{"formula": "YAl₂GaN₄", "sg": "Cmmm", "xc": "HSE", "density [g/cm³]": 5.464, "mean distance to the nearest neighbour [Å]": 2.112, "lattice constant a [Å]": 6.129, "lattice constant b [Å]": 8.592, "lattice constant c [Å]": 3.100, "mean distance from the Y site to its 6 nearest neighbours [Å]": 2.256}
{"formula": "Sc₆Ru₃Pd₂", "sg": "Immm", "xc": "PBEsol+DMFT", "largest lasting moment of a d shell in the paramagnet [μB]": 0.057, "largest instantaneous moment of a d shell [μB]": 1.412, "mass enhancement of the quasiparticles": 1.027}
{"formula": "Cs3AuGe4", "sg": "Pmmn", "case": "-1% uniaxial strain along [010]", "xc": "GGA-PBEsol", "remark": "doubtful", "hole mass (harmonic mean over directions) [m_e]": 0.408}
{"formula": "Ti5Cu6Al", "sg": "Immm", "xc": "HSE", "density of states within about 0.4 eV of the Fermi level [states/eV per atom]": 0.447, "spin polarisation near the Fermi level [%]": -1.88, "largest spin moment on one atom [μB]": 1.110}
{"formula": "TlAu₂BiCl₆", "sg": "R-3", "xc": "rSCAN", "remark": "doubtful: it includes the strain energy of another functional's geometry", "formation energy [eV/atom]": -0.70}
{"formula": "HfTaSe₄", "sg": "P-3m1", "case": "(0001) biaxial strain, ε = +1.5%", "xc": "LDA", "density of states within about 0.2 eV of the Fermi level [states/eV per atom]": 0.427}
{"formula": "Si2H2Cl4", "sg": "P21/c", "xc": "rMS-RPBEl", "remark": "doubtful", "hole mass (harmonic mean over directions) [m_e]": 6.523}
{"formula": "Zr₅TaGe₄", "sg": "P4/m", "case": "(001) biaxial strain, ε∥ = +2%, ε⊥ = 0", "xc": "rVV10", "remark": "doubtful: the k-mesh, or the interpolation on it, may be too coarse", "density of states within about 0.2 eV of the Fermi level [states/eV per atom]": 0.702}
{"formula": "Ti4N5", "sg": "C2/m", "xc": "HSE", "calculated band gap [eV]": 0.00}
{"formula": "LiTaSe₂", "sg": "P6₃/mmc", "case": "in the LiTaS₂ lattice", "xc": "LDA (VWN)", "calculated smallest direct gap [eV]": 1.573}
{"formula": "Fe₃Co₂Al₃", "sg": "R3m", "case": "at 12 GPa", "xc": "BEEF-vdW", "density of states within about 0.2 eV of the Fermi level [states/eV per atom]": 0.589, "spin polarisation near the Fermi level [%]": 35.82, "largest spin moment on one atom [μB]": 2.360}
{"formula": "FeNi₂Ga", "sg": "Fm-3m", "case": "FM configuration", "xc": "LDA (VWN)", "density of states within about 0.4 eV of the Fermi level [states/eV per atom]": 1.087, "spin polarisation near the Fermi level [%]": -55.25, "largest spin moment on one atom [μB]": 2.651}
{"formula": "Mg₃IrO₆", "sg": "R-3", "xc": "r²SCAN", "remark": "doubtful: a missing or small moment may come from starting with too little spin, or none", "formation energy [eV/atom]": -2.04}
{"formula": "zinc-blende BeS", "sg": "F-43m", "xc": "WC", "volume [Å³/atom]": 14.2}
{"formula": "HfTiRuFe", "sg": "P4mm", "xc": "TM", "formation energy [eV/atom]": -0.54}
{"formula": "BaPt2B2", "sg": "I4/mmm", "xc": "r²SCAN", "density [g/cm³]": 10.27, "mean distance to the nearest neighbour [Å]": 2.423, "lattice constant a [Å]": 3.819, "lattice constant c [Å]": 12.18, "mean distance from the Pt site to its 4 nearest neighbours [Å]": 2.195}
{"formula": "VTiNbS₆", "sg": "Cm", "case": "-2.25% uniaxial deformation along [010]", "xc": "rev-vdW-DF2", "lattice constant a [Å]": 17.12, "lattice constant b [Å]": 3.204, "lattice constant c [Å]": 6.241, "density [g/cm³]": 3.906, "mean distance to the nearest neighbour [Å]": 2.406, "shortest distance from Ti to its first shell of neighbours [Å]": 2.399}
{"formula": "PbGe₆Se₃Te₄", "sg": "R3m", "xc": "rev-vdW-DF2", "formation energy [eV/atom]": -0.19}
{"formula": "V₃InGa₂O₉", "sg": "P2₁", "xc": "r²SCAN", "magnetic moment [μB/atom]": 0.40}
{"formula": "Rh5Ni2", "sg": "I4/mmm", "case": "at 2 GPa", "xc": "GGA-PBEsol", "lattice constant a [Å]": 2.651, "lattice constant c [Å]": 25.01, "density [g/cm³]": 11.94, "mean distance to the nearest neighbour [Å]": 2.554, "shortest distance from Rh to its first shell of neighbours [Å]": 2.537, "longest distance from Rh to its first shell of neighbours [Å]": 2.669}
{"formula": "C₁₇H₁₅NO₄", "sg": "P1", "xc": "rVV10", "remark": "doubtful: the cell isn't fully relaxed", "calculated smallest direct gap [eV]": 2.263}
{"formula": "A7 P", "sg": "R-3m", "case": "-3% biaxial strain in the (0001) plane, other dimensions held", "xc": "HSE06+D3(BJ)", "calculated band gap [eV]": 0.00, "measured": "unstrained P (orthorhombic layered black phosphorus, Cmce): band gap 0.3 eV (electrical measurements)"}
{"formula": "phenyl cyanide", "sg": "Pc", "xc": "r²SCAN+D3(BJ)", "calculated band gap [eV]": 3.71}
{"formula": "NiAg₆", "sg": "I4/mmm", "xc": "LDA", "remark": "doubtful: it includes the strain energy of another functional's geometry", "formation energy [eV/atom]": 0.13}